Pt<sub>2</sub>AuGa (P2/m), (101)-oriented surface by r²SCAN => work function φ 5.06 eV
GaAs with 40% AlAs, doped with 10^19 cm⁻³ Be, grown at 650 °C with anion share 0.7 by r2SCAN (remark: in holes, at the solubility limit) => log10 of the doping limit in cm⁻³ 20.10
SrCN2 (I4/mcm), compare: structure by LDA => volume in the local-density approximation 13.07 Å^3/atom, LDA formation energy -1.013 eV atom⁻¹; vs experiment: SrCN2 (R-3m): volume = 17.12 Å³/atom (293 K, diffraction); SrCN2 (phase not stated): formation enthalpy = -72.5 kcal/mol (298 K)
KLiPt<sub>3</sub>Ga<sub>4</sub> (P4/mmm), (001)-oriented surface by GGA-PBE => work function φ 2.23 eV
RbSnBr2Cl (Pnma) by r2SCAN+rVV10 => density ρ 4.11 g/cm³, E<sub>compound</sub> − E<sub>competing</sub> phases 2 meV atom⁻¹, atomisation energy per atom 3.16 eV atom⁻¹
GaGeSe (P-3m1) by r2SCAN+rVV10 => density ρ 5.10 g/cm³, atomisation energy per atom 3.71 eV atom⁻¹
FeCoNi<sub>2</sub>P<sub>2</sub> (P2<sub>1</sub>/m) by r²SCAN => average volume per atom 10.8 Å^3/atom
Ba<sub>2</sub>ZnPN (C2/m), (110)-oriented surface by r2SCAN+rVV10 => ionization potential 2.60 eV